Simulation summary

crystal & space group & case & experiment & theory & remark & result \\
\hline
SnGe2Si5 & P3m1 & at 2 GPa & - & GFN1-xTB (tight binding) & - & volume per atom 23.0 Å^3/atom \\
L12 lanthanum tristannide & Pm-3m, No. 221 & - & volume 27.17 Å³/atom (diffraction) & PET-OMat-S (machine-learned potential) & - & volume per atom 27.9 Å^3/atom \\
Eu2PbBi2 & Ibam & - & - & PBE+U & - & maximum spin magnetic moment on a single atom 6.760 Bohr magnetons \\
NbO4Ti & Pca2_1, No. 29 & -3.6% isotropic strain within the (100) plane & - & PBE & - & d_max from Ti to its first coordination shell 2.155 Å; strain component in the direction normal to (100) 4.178 % \\
BaHfGe2Cl & Cc & +2.4% uniaxial strain along [100] & - & PET-MAD-S 1.6 (machine-learned potential) & - & volume per atom 26.1 Å^3/atom \\
Mo2N3W & P-6m2, No. 187 & -2% isotropic strain within the (11-20) plane & - & PBEsol & - & density of states within about 0.4 eV of the Fermi energy 0.433 states/eV per atom; strain energy 20.87 meV atom⁻¹; ⟨σ∥⟩ (tension positive) -17.01 GPa \\
MgO3Zn2 & C2, No. 5 & - & - & PBE & - & density ρ 4.566 g/cm³; average nearest-neighbor distance 1.991 Å; unit-cell parameter a 10.30 Å; b 4.628 Å; cell length c 6.523 Å; β angle of the conventional unit cell 108.1 deg \\
GaN4Y3 & Cmmm, No. 65 & - & - & PBEsol & - & elastic-constant Debye temperature TD 538.6 K \\
IrMn & Pm-3m, No. 221 & constrained to the IrAl lattice & - & PBEsol & - & net magnetization 1.95 Bohr magnetons per atom \\
LaYO3 (lanthanum yttriate) & P-3m1, No. 164 & under biaxial strain of +1% in the (10-10) plane, other dimensions fixed & - & r2SCAN & without LO-TO splitting & maximum zone-center phonon frequency (no LO-TO splitting) 543 cm^-1 \\
GeSi4C5 & R3m & - & - & PBEsol & - & volume per atom 10.7 Å^3/atom \\
Pb3Si3Sn2 & P3m1, No. 156 & - & - & PBEsol & - & density ρ 6.404 g/cm³; average nearest-neighbor distance 2.623 Å; unit-cell parameter a 4.399 Å; cell length c 14.60 Å; average nearest-neighbor distance at the 4-coordinate Pb site 2.757 Å \\
Cu7InO4 & P2/m, No. 10 & -1% axial strain in the [001] direction & - & PBEsol & - & unit-cell parameter a 4.325 Å; b 5.781 Å; cell length c 6.763 Å; density ρ 6.232 g/cm³; average nearest-neighbor distance 1.887 Å; shortest Cu nearest-neighbour distance 1.829 Å \\
As4Ga3PSb2 & R3m, No. 160 & - & - & PBE+D3(BJ) & - & density of states within about 0.2 eV of the Fermi energy 0.282 states/eV per atom \\
Cd3SSeTe & P3m1, No. 156 & under biaxial strain of +3% in the (0001) plane, other dimensions fixed & - & Stillinger-Weber (force field) & - & frequency of the lowest Γ-point optical mode (negative values denote imaginary frequencies) 53.31 cm^-1 \\
AgAsS2 & R-3m, No. 166 & - & AgAsS2 (R-3): volume 21.44 Å³/atom (diffraction) & revPBE+D3 & - & volume per atom 18.9 Å^3/atom \\
MgHfTa2O8 & P2 & on the lattice of MgTiTa2O8 & - & PBEsol & - & elastic-constant Debye temperature TD 443.6 K \\
AlCNZr & P4/mmm, No. 123 & +0.75% isotropic strain within the (001) plane & - & PBE & - & density of states within about 0.2 eV of the Fermi energy 0.248 states/eV per atom; strain energy 1.833 meV atom⁻¹; ⟨σ∥⟩ (tension positive) 3.482 GPa \\
Hf2O8SiW & P3m1, No. 156 & under 8 GPa pressure & - & PBE & - & density of states within about 0.4 eV of the Fermi energy 0.357 states/eV per atom \\
MnTe (manganese monotelluride) & Cmc2_1, No. 36 & - & MnTe (P63/mmc): volume 24.89 Å³/atom (diffraction) & PBEsol & - & volume per atom 28.9 Å^3/atom \\
Ba2CaO9Ti3 & Amm2, No. 38 & - & - & MACE-MPA-0 (machine-learned potential) & - & volume per atom 12.9 Å^3/atom \\
Au2PdNiSi4 & Pm & - & - & MACE-MPA-0 (machine-learned potential) & - & volume per atom 15.1 Å^3/atom \\
PdPtSi2 & Cc, No. 9 & - & - & r2SCAN & doubtful: it includes the strain energy of another functional's geometry & energy per atom referenced to the P21/m atomic arrangement 2.874 meV atom⁻¹ \\
MoSe6Te2W3 & Pmm2, No. 25 & -1% axial strain in the [001] direction & - & PBE+D3(BJ) & - & d_max from W to its first coordination shell 2.705 Å; average Poisson strain 0.183 % \\
Al2LaO6Sc & P-3m1, No. 164 & - & - & PBE & - & frequency of the lowest Γ-point optical mode (negative values denote imaginary frequencies) 104.7 cm^-1 \\
GeInNi2 & Fm-3m, No. 225 & - & - & PBEsol & - & E_form -0.10 eV atom⁻¹ \\
CaZnPF & P-6m2 & at 6 GPa & - & r2SCAN & - & volume per atom 21.2 Å^3/atom \\
ZrSe & P63/mmc & - & - & LAK & doubtful & Fermi-surface average of vF 3.765 10⁵ m/s \\
N2TaTi & P4/mmm, No. 123 & +1% isotropic strain within the (001) plane & - & PET-OMat-S (machine-learned potential) & - & strain energy 4.101 meV atom⁻¹; ⟨σ∥⟩ (tension positive) 6.345 GPa \\
ordered Hf0.5Ti0.5O2 & Pc, No. 7 & -0.75% axial strain in the [001] direction & - & HSE06 & - & theoretical minimum direct band gap 5.112 eV \\
IrNi7Si8 & Cm, No. 8 & - & - & SCAN & - & theoretical bandgap energy 0.00 eV \\
GeMg2O6Zr & R3, No. 146 & - & - & rigid-ion Morse (force field) & - & volume per atom 10.9 Å^3/atom \\